Formula, Symmetry, Case, Theory, Result, measured
Zn16PoS15, I-43m, -, r²SCAN, calculated Eg 2.21 eV, -
Zn16NS15, I-43m, spin polarisation off, r²SCAN, calculated Eg 0.00 eV, -
Y2SnTe, P4/mmm, -, r2SCAN+rVV10, E_form -1.28 eV/atom, -
Au2HfAl, Fm-3m, -, r2SCAN+rVV10, mass density 14.17 g/cm³; energy relative to competing phases 48 meV per atom; cohesive energy 5.04 eV/atom; N(EF) 0.26 per eV per atom, -
Ga27BiAs26, F-43m, -, r²SCAN, E_form -0.43 eV/atom, -
Ca15FeS16, I4/mmm, -, HSE06, calculated Eg 3.15 eV, -
YGeI, P-3m1, -, r2SCAN+rVV10, E_form -1.12 eV/atom, -
beta-Ga2O3, C2/m, start: r²SCAN, GW (G0W0@r2SCAN), calculated Eg 4.84 eV, band gap = 4.7 eV (approximate value)
CoGa3, P42/mnm, spin polarisation off, r²SCAN, E_form -0.18 eV/atom, "CoGa3 (P42/mnm): formation enthalpy = -117.6 kJ/mol (powder, 298 K, direct synthesis calorimetry)"
Li2RhIn, F-43m, (210) surface, r2SCAN+rVV10, surface energy γ 1.32 J m-2, -
YCu26, Fm-3m, -, PBEsol, E_form 0.03 eV/atom, -
LaOs2B2, Fddd, -, r2SCAN+rVV10, bulk modulus of elasticity 202 GPa; shear modulus G 67 GPa; E-modulus 180 GPa, -
LaSiBr, P-3m1, -, r2SCAN+rVV10, E_form -1.49 eV/atom, -
β-V2O5, -, -, a fit to the RPA's screening (on r2SCAN's bands), range-separation parameter μ 1.37 Å⁻¹, -
ScAu4, I4/m, (110) surface, r²SCAN, surface energy γ 1.30 J m-2, -
Zr2ON2, C2/m, substitutional Y impurity at the Zr site (Y_Zr), "the study of a defect (r2SCAN, against HSE06's band edges, with one trapped carrier's self-interaction removed)", E_f(defect) at EF = (EV + EC)/2 for the most favorable chemical potentials 1.22 eV, -
YGa15N16, P3m1, spin polarisation off, r2SCANh, E_form -0.69 eV/atom, -
Heusler ScAu2Al, -, -, r²SCAN, mass density 11.01 g/cm³; cohesive energy 4.35 eV/atom; N(EF) 0.44 per eV per atom, -
wurtzite AlN, -, substitutional Zn impurity at the Al site (Zn_Al), "r2SCAN, against HSE06's band edges", acceptor level above the VBM 1.31 eV; energy separation between the deepest defect level and the nearest band edge 1.31 eV, -
Tl3BO3, P63/m, -, r²SCAN, elongation of the Wulff shape 1; flatness of the Wulff polyhedron 1.13; fraction of the Wulff shape covered by the predominant {hkl} family 52 %; weighted surface energy γ̄ (Wulff shape) 0.18 J m-2; E_f of a 5 nm nanoparticle -1.424 eV/atom; equilibrium crystal shape (ECS) sphericity Ψ 0.91, -
zinc-blende ZnS, F-43m, -, r²SCAN, bulk elastic modulus 79 GPa, "bulk modulus = 77.1 GPa (sphalerite, 298 K, adiabatic, from single-crystal constants)"